DFT results

CuMnGaS3 (space group Cm) was studied in DFT (r2SCAN), where its m_e* along b equals 0.23 m₀, its conduction-band effective mass at 6° from the normal to the (001) plane equals 0.39 m₀ and its effective electron mass at 6° to the a direction equals 0.81 m₀.
Cu(SO4)2 (space group C2/m) was studied in r²SCAN+rVV10, where its electron effective mass m_e* at 25° to [10−1] equals 9.9 m₀.
Within DFT (r2SCAN), NaYSi2O6 (space group C2/c) is found to have an electron effective mass m_e* at 16° to [10−1] of 0.49 m₀, an electron effective mass m_e* at 24° to [101] of 0.50 m₀ and a m_e* along b of 0.51 m₀.
SrAuNpTe3 (space group Cmcm) was studied in r²SCAN+rVV10, where its electron effective mass along [100] equals 0.52 m₀, its m_e* along b equals 1.1 m₀ and its electron effective mass along c equals 1.8 m₀.
Within DFT (r2SCAN), SrP8N14 (space group Cmcm) is found to have an electron effective mass along c of 0.49 m₀, a m_e* along b of 1.3 m₀ and an electron effective mass along [100] of 2.0 m₀.
Within r²SCAN+rVV10, TmBr2F (space group Immm) is found to have an electron effective mass along [100] of 0.32 m₀, an electron effective mass along c of 1.1 m₀ and a m_e* along b of 2.8 m₀.
Within r²SCAN+rVV10, K3TlNp2Se6 (space group C2/m) is found to have a m_e* along b of 6.6 m₀ and an electron effective mass m_e* at 19° to [101] of 42 m₀.
CsOsTeO6 (space group Imma) was studied in DFT (r2SCAN), where its electron effective mass along c equals 0.88 m₀, its m_e* along b equals 1.2 m₀ and its electron effective mass along [100] equals 2.0 m₀.
Within r²SCAN+U, NiV2O6 (space group C2/c) is found to have an effective mass m_n* for electrons 9° away from the c axis of 4.1 m₀, an electron mass in a direction 9° away from the perpendicular to the b–c plane of 11 m₀ and a m_e* along b of 12 m₀.
Within DFT (r2SCAN), K2ScF5 (space group C2/m) is found to have a m_e* along b of 2.1 m₀ and a conduction-band effective mass at 23° from the normal to the (001) plane of 23 m₀.
ZnSeO3 (space group P21/c) was studied in DFT (r2SCAN), where its effective mass m_n* for electrons 5° away from the c axis equals 0.83 m₀, its m_e* along b equals 1.1 m₀ and its electron mass in a direction 5° away from the perpendicular to the b–c plane equals 1.6 m₀.
Within r²SCAN+U+rVV10, LiTi3Cl8 (space group Cm) is found to have a m_e* along b of 0.75 m₀.
Within r²SCAN+U, Ba2NpMoO6 (space group C2/m) is found to have an electron effective mass m* parallel to the reciprocal axis a* of 3.7 m₀, a m_e* along b of 4.4 m₀ and an electron effective mass along c of 5.0 m₀.
Within DFT (r2SCAN), Ca2LaSbO6 (space group P21/c) is found to have a conduction-band effective mass at 10° from the normal to the (001) plane of 0.75 m₀, a m_e* along b of 0.92 m₀ and an effective electron mass at 10° to the a direction of 1.2 m₀.
K2HgSnSe4 (space group I-42m) was studied in r²SCAN+rVV10, where its ab-plane effective electron mass equals 0.70 m₀ and its electron effective mass along c equals 0.22 m₀.
Within r²SCAN+U, Sr3Nb2VO9 (space group P-3m1) is found to have an ab-plane effective electron mass of 0.70 m₀ and an electron effective mass along c of 0.72 m₀.
NaSbF4 (space group P21/c) was studied in r²SCAN+rVV10, where its electron mass in a direction 2° away from the perpendicular to the b–c plane equals 3.6 m₀ and its effective mass of electrons in the plane perpendicular to that direction equals 0.99 m₀.
Within DFT (r2SCAN), Ba3AgNb2O9 (space group C2/m) is found to have an electron effective mass m_e* at 21° to [101] of 1.1 m₀ and a m_e* along b of 1.1 m₀.
TlSmMo2O8 (space group P4/nnc) was studied in DFT (r2SCAN), where its ab-plane effective electron mass equals 1.5 m₀ and its electron effective mass along c equals 1.6 m₀.
Cs2LiMo3F12 (space group R-3m) was studied in r²SCAN+U, where its ab-plane effective electron mass equals 1.1 m₀ and its electron effective mass along c equals 1.8 m₀.
Hf2Se3S (space group Pmn21) was studied in r²SCAN+rVV10, where its m_e* along b equals 0.37 m₀, its electron effective mass along [100] equals 0.63 m₀ and its electron effective mass along c equals 24 m₀.
Within DFT (r2SCAN), Ag8SnSe6 (space group Pmn21) is found to have a m_e* along b of 0.086 m₀, an electron effective mass along c of 0.097 m₀ and an electron effective mass along [100] of 0.11 m₀. In experiments on it, the electron mass is 0.2 m_e (300 K, density-of-states mass from Seebeck and Hall data).
Within r²SCAN+U, RbUWO6 (space group Imma) is found to have an electron effective mass along [100] of 0.63 m₀, an electron effective mass along c of 1.2 m₀ and a m_e* along b of 2.3 m₀.
Within DFT (r2SCAN), LaVO2(IO3)4·H2O (space group P21) is found to have a m_e* along b of 15 m₀ and an effective electron mass at 9° to the a direction of 26 m₀.
Na3Sm2TbTe6 (space group C2/m) was studied in r²SCAN+rVV10, where its m_e* along b equals 0.39 m₀, its electron effective mass along [100] equals 0.39 m₀ and its m_e* (⊥ ab) equals 0.59 m₀.
KNbWO6 (space group Ima2) was studied in DFT (r2SCAN), where its electron effective mass along c equals 3.2 m₀, its m_e* along b equals 4.7 m₀ and its electron effective mass along [100] equals 9.2 m₀.
Within r²SCAN+rVV10, ZnC2H6 (space group P21/c) is found to have an electron mass in a direction 11° away from the perpendicular to the b–c plane of 0.46 m₀, a m_e* along b of 2.0 m₀ and an effective mass m_n* for electrons 11° away from the c axis of 2.4 m₀.
Within DFT (r2SCAN), Tl2EuP4O12 (space group I-4) is found to have an ab-plane effective electron mass of 3.6 m₀ and an electron effective mass along c of 0.77 m₀.
MoS2 (space group P-6m2) was studied in r²SCAN+rVV10, where its ab-plane effective electron mass equals 0.50 m₀ and its electron effective mass along c equals 6.5 m₀. Measurements on MoS2 (P63/mmc) find an electron mass of 0.85 m_e (approximate, electron-doped surface layer, density of order 1e13 cm-2, ARPES).
Within DFT (r2SCAN), Na2Y2SnS6 (space group C2/m) is found to have an electron effective mass along [100] of 0.50 m₀, a m_e* along b of 0.52 m₀ and a m_e* (⊥ ab) of 6.7 m₀.
Within DFT (r2SCAN), LiVO2(IO3)2 (space group P21/c) is found to have an electron effective mass m_e* at 21° to [101] of 1.7 m₀, a conduction-band effective mass along the [10−1] axis of 7.0 m₀ and a m_e* along b of 20 m₀.
Within DFT (r2SCAN), K3Sc3ZrS8 (space group R-3m) is found to have an ab-plane effective electron mass of 0.74 m₀ and an electron effective mass along c of 1.5 m₀.